Simulation summary

r²SCAN predicts that monoclinic sodium bromite (NaBrO2) (C2/c) (remark: without LO-TO splitting) has a highest-frequency Γ mode without LO–TO splitting of 710 cm^-1.

r²SCAN gives CsScF4 (P4/mmm) (remark: without LO-TO splitting) a highest-frequency Γ mode without LO–TO splitting of 497 cm^-1.

r²SCAN predicts that rhombohedral LiSbSe2 (R-3m) (remark: without LO-TO splitting) has a highest-frequency Γ mode without LO–TO splitting of 242 cm^-1.

r2SCAN+rVV10 predicts that cubic KNa2AlF6 (Fm-3m) (remark: without LO-TO splitting) has a highest-frequency Γ mode without LO–TO splitting of 627 cm^-1.

r2SCAN+rVV10 predicts that orthorhombic lead(II) iodide (PbI2) (Pmma) (remark: without LO-TO splitting) has a highest-frequency Γ mode without LO–TO splitting of 120 cm^-1. When PbI2 (P-3m1) is measured, the highest zone-centre phonon is 93.97 cm⁻¹ (film, Raman spectroscopy).

r²SCAN gives orthorhombic NaSrBN2 (Aem2) (remark: without LO-TO splitting) a highest-frequency Γ mode without LO–TO splitting of 1776 cm^-1.

GGA-PBEsol gives tetragonal LiYO2 (remark: without LO-TO splitting) a highest-frequency Γ mode without LO–TO splitting of 502 cm^-1.

r2SCAN+rVV10 gives Tl2I3Br (P21/m) (remark: without LO-TO splitting) a highest-frequency Γ mode without LO–TO splitting of 156 cm^-1.

r2SCAN+rVV10 predicts that monoclinic K2Be2TeS4 (C2/m) (remark: without LO-TO splitting) has a highest-frequency Γ mode without LO–TO splitting of 609 cm^-1.

r2SCAN+rVV10 predicts that trigonal LiTl2IrCl6 (P-3m1) (remark: without LO-TO splitting) has a highest-frequency Γ mode without LO–TO splitting of 354 cm^-1.

r²SCAN gives K2Dy3O(BO3)3 (Cm) (remark: without LO-TO splitting) a highest-frequency Γ mode without LO–TO splitting of 1383 cm^-1.

r2SCAN+rVV10 predicts that hexagonal lithium zinc phosphide (LiZnP) (P63mc) (remark: without LO-TO splitting) has a highest-frequency Γ mode without LO–TO splitting of 345 cm^-1. Experiment gives LiZnP (F-43m) a highest zone-centre phonon of 363 cm⁻¹ (Raman scattering).